DFT results

Within DFT-HSE06, Sn₄VS₆Se₄ [P3m1, no. 156] is found to have a calculated band gap of 0.00 eV.

Within DFT-HSE06, TaPd6Zn [P4/mmm] (at 6 GPa) is found to have a calculated band gap of 0.00 eV.

GaW₂C [R-3m, no. 166] (lattice parameters set to Nb₂GaC values) was studied in DFT-PBEsol, where its calculated band gap equals 0.00 eV.

Al₃ScN₄ [P-43m, no. 215] was studied in r²SCAN0, where its calculated band gap equals 5.55 eV.

Al₂CaAs₂ [R-3m, no. 166] was studied in DFT-HSE06, where its calculated band gap equals 0.79 eV.

GaAlAu₄Y₆ [Pmmm, no. 47] was studied in DFT-HSE06, where its calculated band gap equals 0.00 eV.

Experimentally, unstrained Tl2S5 (phase not stated) has a band gap of 1.5 eV. Tl₂S₅ [C2/m, no. 12] (lattice parameters set to Tl₂Se₅ values) was studied in DFT-HSE06, where its calculated band gap equals 1.14 eV.

When unstrained ZnSnP14 (Pnma) is measured, the band gap is 1.6 eV. ZnSnP14 [Pnma] (+1.5% uniaxial strain along [010]) was studied in DFT-HSE06, where its calculated band gap equals 1.91 eV.